DFT results

At the HSE06@PBE level, SiO2 (Pna21, #33) shows a theoretical min. direct gap of 7.566 eV. In the lab, SiO2 (P42/mnm) shows an optical gap of 8.75 eV (single crystal, 290 K, optical absorption threshold).

At the PBE+D3(BJ) level, epsilon-InSe (P-6m2, #187) shows a theoretical min. direct gap of 0.280 eV. In experiments on it, the band gap is 1.31 eV (4 K, near-band-edge photoluminescence peak).

At the HSE06@PBE level, a (11-20)-oriented surface of BaNa2S2 (P-3m1, #164) (11.4 Å thick film) shows a theoretical min. direct gap of 3.357 eV.

According to HSE06, a (001)-oriented surface of rock salt SrO (13.0 Å thick film) has a theoretical min. direct gap of 3.417 eV. In the lab, bulk SrO (NaCl structure, Fm-3m) shows a smallest direct gap of 5.79 eV (2 K, at X).

At the PBE0@PBE level, a (010)-oriented surface of Na2Bi2S3Te (Cm, #8) (6.3 Å thick film) shows a theoretical min. direct gap of 1.811 eV.

At the LDA level, the (001) surface of beta-RuP4 (P-1) (11.6 Å film) shows a theoretical min. direct gap of 0.246 eV. Experimentally, bulk RuP4 (h, triclinic, P-1) has a band gap of 0.64 eV (powder, 400 to 550 K, thermal gap, twice the resistivity activation energy, resistivity vs temperature).

According to MS2, a (100)-oriented surface of KLiZnS2 (I-4m2, #119) (3.9 Å thick film) has a theoretical min. direct gap of 3.032 eV.

According to r2SCAN, a (010)-oriented surface of YSc2N3 (C2/m, #12) (9.9 Å thick film) has a theoretical min. direct gap of 1.171 eV.